With DFT-PBEsol, we obtain for Gd2Co2B3C in P1 (under 1.5 GPa pressure) a net spin moment of 1.73 μ_B/atom.
With DFT-PBEsol, we obtain for Ta4Nb7 in P-1 (ε_biax = -1% in the (001) plane) a cell volume per atom of 17.4 Å3/atom.
With MGGAC, we obtain for BeHgMgS3 in Imm2 a calculated smallest valence-to-conduction band gap at the same k-point of 2.587 eV.
Calculations on Mn4Fe3Ni in I4/mmm with HSE12s yield a net spin moment of 3.00 μ_B/atom.
With DFT-r2SCAN, we obtain for MgAl10O16 in R3m a cell volume per atom of 9.3 Å3/atom.
Calculations on tetragonal urea (CH4N2O) with HSE06+D3 yield a cell volume per atom of 8.9 Å3/atom. Experimentally, it has a volume of 9.37 Å³/atom (293 K, diffraction).
Calculations on Pb3ZrTi2O9 in Cmmm (under 6 GPa pressure) with WC yield a m_h* (harmonic average over directions) of 0.430 m0.
With DFT-r2SCAN, we obtain for Nb4Ru3PtSi8 in I-42m (using the Nb4Ni3PtSi8 cell parameters) an average nearest-neighbor distance ⟨d_NN⟩ of 2.509 Å and an average distance from the Ru site to its 8 nearest neighbors of 2.479 Å.
With DFT (LDA), we obtain for ordered ZnS0.5Te0.5 in I-42d a cell volume per atom of 23.0 Å3/atom.
Calculations on Mn3Pb in P63/mmc (at 2 GPa) with MS2 yield a net spin moment of 2.87 μ_B/atom.
With DFT-PBEsol, we obtain for lanthanum copper oxytelluride in P4/nmm (remark: doubtful) an ε_∞ (isotropic average) of 9.349 and a static refractive index n(0) averaged over directions of 3.058.
With DFT-PBEsol, we obtain for PdHg6 in R-3m a DOS near E_F (about ±0.2 eV) of 0.373 states/eV per atom.
With PBEsol+DMFT, we obtain for Cr3Se4 in R-3 a largest paramagnetic-state d-shell local moment at long times of 0.418 μ_B, a highest instantaneous on-site magnetic moment of the d electrons of 1.994 μ_B and a quasiparticle mass renormalization of 1.401.
Calculations on Nb2CSe2 in R-3m (started as C2/m) with r2SCAN+D3(BJ) yield an E_form of -0.93 eV atom⁻¹.
With MVS, we obtain for Ruddlesden-Popper distrontium stannate in I4/mmm a calculated smallest valence-to-conduction band gap at the same k-point of 4.437 eV. In the lab, Sr2SnO4 (Cmce) shows an optical gap of 4.6 eV (roughly, at an unstated temperature, by optical absorption).
Calculations on Al2B6N5P3 in P3m1 (-2% uniaxial strain along [1-100]) with TM yield a calculated E_g of 0.00 eV.